Computed values

C₅Ge₂Si₃ (space group R3m, #160) by DFT (PBE) (remark: doubtful: it includes the strain energy of another functional's geometry) → E_f 0.21 eV per atom
Sc3B5N8 (space group Imm2) by PBE+D3(BJ) → theoretical density 3.285 g/cm3, average distance from each atom to its closest neighbor 1.607 Å, a-axis lattice constant 2.803 Å, unit-cell edge length b 22.67 Å, unit cell dimension c 4.788 Å, mean distance between the scandium site and the 3 closest atoms 1.972 Å
AlAs₂In₆P₅ (space group R3m, #160), +3% (0001) biaxial strain by DFT (PBEsol) → a-axis lattice constant 4.277 Å, unit cell dimension c 70.12 Å, theoretical density 4.578 g/cm3, average distance from each atom to its closest neighbor 2.544 Å, d_min(In–first shell) 2.546 Å, longest In bond length in the first coordination shell 2.633 Å
Al₂Cu intermetallic (space group I4/mmm, #139), under an applied pressure of 12 GPa by DFT (PBEsol) → wavenumber of the lowest-lying optical phonon at the Brillouin zone centre (negative if imaginary) 196.3 cm⁻¹
lithium zirconium molybdenum oxide (Li₂ZrMoO₆) (space group R3, #146) by CHGNet 0.3.0 (machine-learned potential) → wavenumber of the lowest-lying optical phonon at the Brillouin zone centre (negative if imaginary) 126.5 cm⁻¹
lead tin bismuth oxide (Pb₄Sn₂Bi₂O₁₃) (space group Imm2, #44) by SevenNet-l3i5 (machine-learned potential) → cell volume per atom 15.8 Å3/atom
In₄SSeTe₂ (space group Cm, #8) by PBE+D3(BJ) → electron band mass 0.08 m0
hafnium tungsten titanium carbide (HfWTi₃C₅) (space group R3m, #160), -0.5% (0001) biaxial strain by DFT (r2SCAN) → electronic density of states near the Fermi level (within about 0.2 eV) 0.198 states/eV per atom
CaCO3 (space group Pnma) by SCAN (remark: doubtful: it includes the strain energy of another functional's geometry) → E_f -2.49 eV per atom [expt.: formation enthalpy = -289.54 kcal/mol (aragonite, 298 K)]
NiOSrTe (space group Cmcm, #63) by DFT (PBEsol) → cell volume per atom 20.7 Å3/atom
AuBi₄ intermetallic (space group P4/nbm, #125), with the lattice vectors of PtBi₄ by DFT (PBE) → calculated E_gap 0.00 eV
AsIn₂P (space group Cm, #8), under uniaxial strain of -1% in the [100] direction by DFT (PBE) → longest P bond length in the first coordination shell 2.614 Å, average lateral strain 0.282 %
niobium oxide (Nb₂O₅) (space group Pmmn, #59) by DFT (PBE) → calculated lowest direct bandgap 2.728 eV [expt.: Nb2O5 (orthorhombic T-phase, Pbam): band gap = 3.42 eV (powder, UV-vis spectroscopy)]
Se₄TeZn₅ (space group Imm2, #44) by DFT (PBEsol) → hole conductivity effective mass (directional harmonic mean) 0.233 m0
Sn3SiGe4 (space group P3m1), -1.5% biaxial strain in the (11-20) plane by DFT (PBE) → cell volume per atom 27.4 Å3/atom
trigonal I₃Sb, +1% (0001) biaxial strain by PBE+D3(BJ) → wavenumber of the lowest-lying optical phonon at the Brillouin zone centre (negative if imaginary) 35.92 cm⁻¹, direction-averaged optical dielectric constant 7.451, directionally averaged long-wavelength refractive index 2.730 [expt.: unstrained I3Sb (R-3): electronic permittivity = 4.4 (along c), refractive index = 2.78 (at 589 nm, 298 K)]
yttrium manganese oxide (YMnO₃) (space group P6₃/mmc, #194), with the lattice vectors of ScMnO₃ by DFT (PBE) → net magnetization 0.76 μB per atom [expt.: YMnO3 (hexagonal, P63cm): saturation moment per atom = 0.04 μB (in a saturating field, average per Mn over oxygen-deficient strained film on Al2O3 with coexisting ferromagnetic and antiferromagnetic regions, SQUID magnetometry)]
Ge₂SiSn (space group C2/m, #12), +2% (001) biaxial strain by DFT (PBE) → calculated E_gap 0.00 eV
lithium tantalum niobium oxide (Li₂TaNbO₆) (space group R-3, #148), under uniaxial strain of +0.75% in the [1-100] direction by DFT (PBE) → a-axis lattice constant 5.239 Å, unit cell dimension c 13.82 Å, theoretical density 5.845 g/cm3, average distance from each atom to its closest neighbor 1.999 Å, d_min(O–first shell) 1.993 Å, longest O bond length in the first coordination shell 2.024 Å
Co₄InTl intermetallic (space group P-6m2, #187) by DFT (LDA) → cell volume per atom 13.3 Å3/atom
lead titanium tin oxide (PbTi₂SnO₆) (space group P4/mmm, #123) by DFT (PBEsol) (remark: doubtful) → electron band mass 0.65 m0
Al₂As₂PSb (space group Cm, #8) by DFT (PBEsol) → cell volume per atom 24.9 Å3/atom
aluminum nitride (AlN) by PBE+D3 → wavenumber of the lowest-lying optical phonon at the Brillouin zone centre (negative if imaginary) 238.0 cm⁻¹
WZ InP, under uniaxial strain of +1.5% in the [0001] direction by Vashishta (force field) (remark: without LO-TO splitting) → highest optical phonon frequency at Γ 350 cm⁻¹ [expt.: InP (F-43m): highest zone-centre phonon = 304 cm⁻¹ (at room temperature, by Raman scattering, on a single crystal)]
rutile MoO₂ (space group P4₂/mnm, #136), under uniaxial strain of -3% in the [110] direction by DFT (PBE) → cell volume per atom 11.4 Å3/atom [expt.: unstrained MoO2 (P42/mnm): volume = 11.02 Å³/atom (diffraction)]
cobalt bismuth telluride (Co₃Bi₂Te₂) (space group C2/m, #12) by MACE-MPA-0 (machine-learned potential) → wavenumber of the lowest-lying optical phonon at the Brillouin zone centre (negative if imaginary) 42.60 cm⁻¹
rock-salt CaSe by revPBE → electron band mass 0.42 m0
niobium phosphide (NbP₂) (space group I4/mmm, #139) by DFT (r2SCAN) → cell volume per atom 14.4 Å3/atom
K2PtF6 (space group P-3m1) by DFT (PBE) → total (electronic + ionic) dielectric constant 8.5
Zr₃Nb₂Al₃ intermetallic (space group P6₃/mcm, #193) by PET-OMAD-S (machine-learned potential) → wavenumber of the lowest-lying optical phonon at the Brillouin zone centre (negative if imaginary) 48.40 cm⁻¹
indium aluminum gallium sulfide (In₆AlGaS₈) (space group Amm2, #38), -2.4% (010) biaxial strain by DFT (PBE) → cell volume per atom 26.9 Å3/atom
Ge₅Se₂Te₃ (space group R-3m, #166), under an applied pressure of 1 GPa by hybrid DFT (HSE06) → calculated E_gap 0.40 eV